Computed values

DD-r2SCANH gives monoclinic RbKZnSn (space group P2_1/m, #11) (+3.6% biaxial strain in the (001) plane, other dimensions held) (remark: doubtful: the k-points may have missed a band edge, or a crossing of bands) a computed smallest direct gap of 1.226 eV. HSE06 hybrid DFT gives CaBi2SnO6 (space group R3) (+1% uniaxial strain along [11-20]) a computed smallest direct gap of 4.477 eV. PBEsol0 gives rhombohedral K3RbCdAs2 (space group R3m, #160) a computed smallest direct gap of 1.878 eV. vdW-DF2 gives rhombohedral YLiSTe (space group R-3m, #166) a computed smallest direct gap of 2.230 eV. DFT (PBEsol) predicts that orthorhombic FrNa4Br5 (space group Immm, #71) has a computed smallest direct gap of 3.605 eV. evGW@r2SCAN gives trigonal BeZn2Te3 (space group P3m1, #156) a computed smallest direct gap of 3.246 eV. r2SCAN meta-GGA predicts that cubic NaLi2P (space group Fm-3m, #225) has a computed smallest direct gap of 3.198 eV. r2SCAN0 predicts that RbAsCl3F (space group P1) (-4.5% biaxial strain in the (001) plane) has a computed smallest direct gap of 5.830 eV. evGW@r2SCAN predicts that tetragonal HgZnTe2 (space group P-4m2, #115) (-1.5% biaxial strain in the (001) plane) has a computed smallest direct gap of 0.960 eV. B3PW91 predicts that tetragonal calcium magnesium oxide (space group P4/nmm, #129) has a computed smallest direct gap of 4.866 eV. B1WC gives monoclinic InAuI2 (space group C2/m, #12) (-0.5% uniaxial strain along [100]) a computed smallest direct gap of 1.855 eV. HSE06 hybrid DFT gives M-YTaO4 (space group C2/c) a computed smallest direct gap of 5.912 eV. Experimentally, YTaO4 (C2/c) has a band gap of 5.0 eV (transmittance). r2SCANh predicts that monoclinic BiSO3F (space group P2_1/m, #11) has a computed smallest direct gap of 4.500 eV. HSE06+D3(BJ) predicts that GeSiC2 (space group P-6m2) (+1% uniaxial strain along [11-20], other dimensions held) has a computed smallest direct gap of 2.293 eV, an energy relative to the unstrained cell of 2.265 meV/atom and a uniaxial stress, positive in tension of 5.200 GPa. PBEsol+D3 gives CsInO2 (space group R-3m) (on the lattice of RbInO2) a computed smallest direct gap of 2.467 eV. HSE06 hybrid DFT predicts that BaCdO2 (space group R-3m) has a computed smallest direct gap of 3.604 eV and a hole mass (harmonic mean over directions) of 0.879 m_e.